Calculated properties

Ag2HgSI2 [Cmc21] / r²SCAN / volume 31.7 Å³ per atom [observed: volume 30.60 Å³/atom (diffraction)]
TcO2·2H2O [C2/m] / r²SCAN+rVV10 / volume 7.7 Å³ per atom
KNdRu4As4 [C2/m] / r²SCAN / volume 19.2 Å³ per atom
Sn2Ag5Cl9 [I4/mmm] / r²SCAN / volume 25.6 Å³ per atom
NiPtTaTe2 [Pnma] / r²SCAN+rVV10 / volume 21.0 Å³ per atom
ScY3O6 [R-3] / r²SCAN+U / volume 14.1 Å³ per atom
AuCsO2 [Cmcm] / r²SCAN+rVV10 / volume 23.7 Å³ per atom
SnCdAg2Se4 [Pmn2_1], spin-restricted / r²SCAN+rVV10 / volume 27.5 Å³ per atom
Ac3Bi2As [P-3m1] / r²SCAN / volume 38.4 Å³ per atom
TiNa2O3 [C2/c] / r²SCAN / volume 13.2 Å³ per atom
Ga2FeSe4 [I-42m] / r²SCAN / volume 24.3 Å³ per atom
Mg2OF2 [P-3m1] / r²SCAN+rVV10 / volume 10.3 Å³ per atom
MoCu2O5 [Cm] / r²SCAN / volume 12.0 Å³ per atom
Ni2ReTa2 [I4/mmm] / GGA-PBE / volume 14.5 Å³ per atom
SnCdAg2Te4 [I4/mmm], spin-restricted / r²SCAN+rVV10 / volume 26.7 Å³ per atom
NaLiCoN [Pmmm] / r²SCAN / volume 17.2 Å³ per atom